DFT results

| Formula | Space group | System | Functional | Remark | Result | measured |
|---|---|---|---|---|---|---|
| HfZr₂Mg₃ | #139 | - | PET-OMAD-S (machine-learned potential) | - | elastic stiffness constant C44 68.22 GPa; Poisson's ratio (Hill) 0.310; polycrystalline longitudinal sound velocity 4.412 km s⁻¹; polycrystalline shear wave velocity 2.313 km s⁻¹; elastic Debye temperature θD 279.5 K | - |
| MgLuCu₂ | #123 | - | r2SCAN meta-GGA | - | near-Fermi-level density of states (DOS, window half-width ≈ 0.2 eV) 0.458 states/eV per atom; avg. Fermi velocity vF 6.739 10⁵ m/s; relative energy E_rel (reference: Fm3̄m structure) 40.17 meV/atom | - |
| Pd₆AgAl₂ | #69 | - | HSE12 | - | V/N 14.8 Å^3/atom | - |
| C₄H₉NO₄Se | #7 | - | r2SCAN meta-GGA | - | electron band mass 2.46 m₀ | - |
| CrCo₂PdN | #123 | - | HSE06 hybrid DFT | - | calculated band-gap energy 0.00 eV | - |
| Au₇Ni₂ | #162 | -1% uniaxial strain along [1-100] | SevenNet-l3i5 (machine-learned potential) | - | V/N 17.0 Å^3/atom | - |
| V₂CoIrSi₂ | #115 | on the lattice of Nb2CoIrSi2 | mBJ | - | hole effective mass (harmonic mean over directions) 0.660 m₀ | - |
| C₈H₆F₃NO | #2 | at 3 GPa | rVV10 | - | calculated Eg^dir 3.028 eV | - |
| Pb9Sb8S21 | C2/c | +3.38% shear strain between [100] and [010] | DFT (PBEsol) | without LO-TO splitting | highest Γ-point phonon frequency 330 cm-1 | - |
| NbCdI₄ | #12 | +1.5% shear strain between [001] and [010] | rev-vdW-DF2 | - | near-Fermi-level density of states (DOS, window half-width ≈ 0.2 eV) 0.711 states/eV per atom; E(ε) − E(0) 0.407 meV/atom; shearing stress (τ) 0.258 GPa | - |
| InGa₇Te₂Se₆ | #156 | at 6 GPa | r²SCAN50 | - | calculated Eg^dir 3.321 eV | - |
| GaAl₄P₂As₃ | #160 | - | SevenNet-l3i5 (machine-learned potential) | - | wavenumber of the lowest-lying optical phonon at the Brillouin zone centre (negative if imaginary) 48.75 cm-1 | - |
| HfIrAg | #63 | - | r2SCAN meta-GGA | - | elastic Debye temperature θD 246.5 K | - |
| YAsO₄ (yttrium orthoarsenate) | #14 | - | rSCAN | - | ΔEf -2.45 eV/atom | - |
| ScIrCoGe | F-43m | - | r2SCAN meta-GGA | - | elastic stiffness constant C12 142.7 GPa; elastic stiffness constant C44 78.04 GPa; max. atomic spin moment ms 1.310 μ_B; Poisson's ratio (Hill) 0.337; polycrystalline longitudinal sound velocity 4.945 km s⁻¹; polycrystalline shear wave velocity 2.454 km s⁻¹ | - |
| Ni8Zn | I4/mmm | +2% uniaxial strain along [110] | HSE06 hybrid DFT | - | magnetic moment 0.61 μB/atom | - |
| Lu₂NBi | #129 | - | SOGGA | - | V/N 21.0 Å^3/atom | - |
| BaMnAs₂O₈ | #12 | - | MACE-MPA-0 (machine-learned potential) | without LO-TO splitting | highest Γ-point phonon frequency 830 cm-1 | - |
| Mg₃Y₂Co₂ | #65 | - | r2SCAN meta-GGA | - | ΔEf -0.05 eV/atom | - |
| V₅S₄Se₆ | #156 | -2.4% uniaxial strain along [1-100] | HSE06+D3(BJ) | - | calculated band-gap energy 0.00 eV | - |
| inverse spinel magnesium ferrite | #74 | - | HSE06 hybrid DFT | - | incompressibility 187 GPa | MgFe2O4 (spinel, Fd-3m): bulk modulus = 170.5 GPa (300 K, powder XRD equation of state) |
| Hf₃Pt₄ | #139 | - | DFT (PBEsol) | - | calculated band-gap energy 0.00 eV | - |
| Ag2GeSTe2 | Cmc21 | - | r2SCAN meta-GGA | - | calculated Eg^dir 0.416 eV | - |
| double perovskite Ba₂CoMoO₆ | - | - | DFT (PBEsol) | - | crystal density 6.850 g/cm^3; ⟨dNN⟩ 2.124 Å; a-axis lattice constant 7.987 Å; mean bond length between the Co site and its 6 nearest neighbours 2.061 Å | a = 8.088 Å (295 K, powder X-ray diffraction) |
| PtSn4-type IrSn₄ | - | -1% uniaxial strain along [001] | DFT (PBEsol) | - | calculated band-gap energy 0.00 eV | unstrained IrSn4 (I41/acd): band gap = 0 eV (a metal, no gap) |
| V₂S₃Se | #156 | - | r²SCAN+rVV10 | doubtful: it includes the strain energy of another functional's geometry | ΔEf -1.04 eV/atom | - |
| 4H-germanium carbide | - | -4.5% uniaxial strain along [0001] | GW (G0W0 from PBEsol) | - | calculated band-gap energy 2.39 eV | - |
| CdH₁₂TeO₉ | #146 | at 3 GPa | HSE06 hybrid DFT | doubtful | hole effective mass (harmonic mean over directions) 4.786 m₀ | - |
| Ba₂PdHg₃Ga₄ | #115 | on the lattice of Ba2PdAu3Ga4 | r²SCAN+SOC | - | calculated band-gap energy 0.00 eV | - |
| Zr₂MoAu | #123 | - | r2SCAN meta-GGA | - | near-Fermi-level density of states (DOS, window half-width ≈ 0.2 eV) 0.708 states/eV per atom; avg. Fermi velocity vF 4.316 10⁵ m/s; Voigt–Reuss–Hill shear modulus 40.81 GPa; E_Hill 112.1 GPa; elastic stiffness constant C11 234.8 GPa; elastic stiffness constant C12 116.9 GPa | - |
| Ru₅RhPt₂ | #156 | +1.5% uniaxial strain along [11-20] | r2SCAN meta-GGA | - | V/N 14.2 Å^3/atom | - |
| C13H11Br2N2Sb | Cm | -1% biaxial strain in the (001) plane | HSE06 hybrid DFT | - | V/N 14.8 Å^3/atom | unstrained C13H11Br2N2Sb (Cm): volume = 12.23 Å³/atom (120 K, diffraction) |